GGA-PBEsol predicts that perovskite InBiO3 in Pna21 has an atomic volume of 14.0 Å^3/atom. Experiment gives it a volume of 13.99 Å³/atom (diffraction). r2SCAN+SOC predicts that tetragonal Co4Sc3LaGe2Si2 in I4mm has an atomic volume of 17.0 Å^3/atom. r²SCAN gives monoclinic Ag10AuPt in Cm ([010] axis strained uniaxially by +1.6%) an atomic volume of 17.2 Å^3/atom. rVV10 gives tetragonal CO2 in P42/mnm (3 GPa) an atomic volume of 11.8 Å^3/atom. In experiments on CO2 (Pa-3) at ambient pressure, the volume is 14.82 Å³/atom (150 K, diffraction).